hexagonal PdCsH₃ (P6₃/mmc)
functional: HSE06
formation energy from the elements: -0.2 eV per atom

tetragonal barium digermanide (I4₁/amd), same cell size and shape as BaSi₂
functional: PBEsol
resistivity ρ at 300 K: 83 μΩ cm

Fr2BaSrF6 (Fm-3m)
functional: r²SCAN
direction-averaged optical dielectric constant: 2.257
long-wavelength index of refraction (isotropic average): 1.502
Δn (ne − no): 0.000

trigonal ZrTi₂HfN₄ (P3m1)
functional: LDA
mean density of states in a window of roughly ±0.2 eV centred on EF: 0.326 states/eV per atom

tetragonal AlMgBa (I4/mmm), -2% [110] uniaxial strain
functional: r²SCAN
mean ε_trans: 0.566 %

Cs2AuAs (Cmcm), -0.75% biaxial strain in the (001) plane
functional: r²SCAN
strain-induced change in total energy: 0.485 meV atom⁻¹
mean in-plane stress σ∥ (positive = tensile): -0.283 GPa

tetragonal Al₇NP₆ (I-4m2)
functional: PET-OMAD-S (machine-learned potential)
bulk modulus: 92 GPa

Sr6ZrO8 (Fm-3m)
functional: LDA
calculated energy band gap: 3.7 eV

AgGa (P-6m2)
functional: PBEsol+D3(BJ)+SOC
mean density of states in a window of roughly ±0.2 eV centred on EF: 0.274 states/eV per atom
mean Fermi speed: 10.86 10⁵ m/s

orthorhombic Al₂InAs₃ (Imm2), under biaxial strain of -1.2% in the (001) plane
functional: GFN1-xTB (tight binding)
lowest optical-branch frequency at the BZ center (negative for an imaginary mode): -25.66 cm⁻¹

Ti2Pt (I4/mmm)
functional: PBEsol
bulk modulus: 177 GPa

trigonal InVSbF₆ (P3), under biaxial strain of +1% in the (0001) plane
functional: PBEsol+U+SOC
maximum local spin moment: 2.721 μ_B
magnitude of the largest atomic orbital magnetic moment: 0.050 μ_B

monoclinic Pt₆Sc₂YCa₃ (C2)
functional: r²SCAN
cell volume per atom: 21 A^3/atom

wurtzite zinc monosulfide, under biaxial strain of -1% in the (10-10) plane
functional: v2-sregTM
calculated energy band gap: 2.5 eV
measured: unstrained ZnS (2H, P63mc): band gap 3.91 eV (2 K, gap at Gamma)

tetragonal Al₆As₅Sb (P-4m2)
functional: PET-OMat-S (machine-learned potential)
Voigt–Reuss–Hill shear modulus: 37.24 GPa
Hill Young's modulus EH: 93.53 GPa
elastic stiffness coefficient c11: 120.8 GPa
elastic stiffness coefficient c12: 24.48 GPa
elastic stiffness coefficient c13: 46.51 GPa
elastic stiffness coefficient c33: 97.62 GPa

orthorhombic AgPdSrBa (Amm2), under biaxial strain of +1% in the (001) plane
functional: r²SCAN
mean density of states in a window of roughly ±0.2 eV centred on EF: 0.501 states/eV per atom
mean Fermi speed: 5.018 10⁵ m/s
strain-induced change in total energy: 0.960 meV atom⁻¹
mean in-plane stress σ∥ (positive = tensile): 0.495 GPa

cubic Be₄SeO₃ (P-43m)
functional: r²SCAN
highest phonon frequency at q = 0 for the cell used in the calculation: 956.5 cm⁻¹
BeSe–BeO mixing energy (F-43m endmembers as reference): 451.9 meV atom⁻¹

tetragonal Pt₂Mg₂Ca (I4/mmm), same cell size and shape as CaMg₂Au₂
functional: PBEsol
resistivity ρ at 300 K: 9 μΩ cm

tetragonal GaAuS₂ (P4₂/m)
functional: PBEsol
bulk modulus: 9 GPa

monoclinic Ti₃ZrHf₂N₆ (C2/m), under 9 GPa pressure
functional: r²SCAN
a-axis lattice constant: 5.354 Å
b lattice parameter: 9.275 Å
c: 5.308 Å
volumetric mass density: 9.043 g/cm3
average nearest-neighbor distance: 2.148 Å
shortest bond length from N to its first coordination sphere: 2.123 Å

BaCaAlAu2 (I-4m2)
functional: HSE06
remark: doubtful: it includes the strain energy of another functional's geometry
formation energy from the elements: -0.5 eV per atom

chalcopyrite CuGaSe2 (I-42d), +1% biaxial strain in the (100) plane, other dimensions held
functional: PET-OMat-S (machine-learned potential)
strain-induced change in total energy: 1.794 meV atom⁻¹
mean in-plane stress σ∥ (positive = tensile): 1.250 GPa

rhombohedral nickelous oxide (R-3m), -0.75% [11-20] uniaxial strain
functional: rigid-ion Morse (force field)
cell volume per atom: 9 A^3/atom
measured: unstrained NiO (Fm-3m): volume 9.12 Å³/atom (diffraction)

hexagonal Cu₂Hf (P6/mmm), under biaxial strain of +1.5% in the (0001) plane
functional: r²SCAN
a-axis lattice constant: 4.288 Å
c: 2.828 Å
volumetric mass density: 11.27 g/cm3
average nearest-neighbor distance: 2.593 Å
shortest bond length from Cu to its first coordination sphere: 2.475 Å
longest Cu bond length in the first coordination shell: 2.475 Å

GaAlN2 (P4/mmm), at 6 GPa
functional: HSE06
calculated energy band gap: 2.7 eV

SrCuSi (P63/mmc)
functional: BEEF-vdW
formation energy from the elements: -0.3 eV per atom

rhombohedral AlGa₂BSb₄ (R3m)
functional: r2SCAN+D3(BJ)
remark: doubtful: it includes the strain energy of another functional's geometry
formation energy from the elements: 0.0 eV per atom

orthorhombic AlZnCa₂ (Cmcm)
functional: PET-OMAD-S (machine-learned potential)
formation energy from the elements: -0.2 eV per atom

BaPdO3 (P63mc), +1.2% uniaxial strain along [11-20]
functional: r²SCAN
remark: without LO-TO splitting
highest optical phonon frequency at Γ: 604 cm⁻¹

InVO2 (R-3m), +3% shear strain between [0001] and [1-100]
functional: r²SCAN
mean density of states in a window of roughly ±0.2 eV centred on EF: 0.522 states/eV per atom
mean Fermi speed: 1.939 10⁵ m/s
near-EF spin polarization: 78.03 %
maximum local spin moment: 1.549 μ_B
strain-induced change in total energy: 1.215 meV atom⁻¹
σ_shear: 0.974 GPa

hexagonal SrBaPH (P6₃mc)
functional: PET-OMat-S+D3(BJ) (machine-learned potential)
formation energy from the elements: -0.9 eV per atom

rhombohedral Cd₃Be₂Se₅ (R3m)
functional: rev-vdW-DF2
conduction-band effective mass: 0.10 m0